Calculated properties

Measurements on SnGaSr (P63/mmc) find a volume of 27.91 Å³/atom (diffraction). SnGaSr (P6_3/mmc, no. 194) was studied in r2SCAN, where its volume equals 28 Å³ per atom.

Within r2SCAN, Mg4SrGe3 (P4/mmm, no. 123) is found to have a magnetic moment of 0.0 μB per atom.

Within r2SCAN+rVV10, InZnAsTe(11-20) surface (R3m, no. 160) is found to have an ionization energy of 5.3 eV.

Within diffusion Monte Carlo on cohesion (with LDA's fixed nodes, against r2SCAN), NaH5P2O6 (Cc, no. 9) is found to have a correction by diffusion Monte Carlo to the cohesive energy of -0.01 eV per atom.